Calculated properties

Calculations on Sc₂Pd₂LiAu (space group Amm2) with HSE06 yield a volume per atom of 17.3 Å3/atom. Calculations on In₃Al₂P₂As₃ (space group R3m) with HSE06 yield a computed electronic band gap of 1.38 eV. With HSE06, we obtain for Re₄S₄Te₃Se (space group R3m) a computed electronic band gap of 0.50 eV. With HSE06, we obtain for Cr3Si-type V₃Pt ((001) plane strained biaxially by +0.8%) a volume per atom of 13.7 Å3/atom. In the lab, unstrained V3Pt (Pm-3n) shows a volume of 13.89 Å³/atom (diffraction).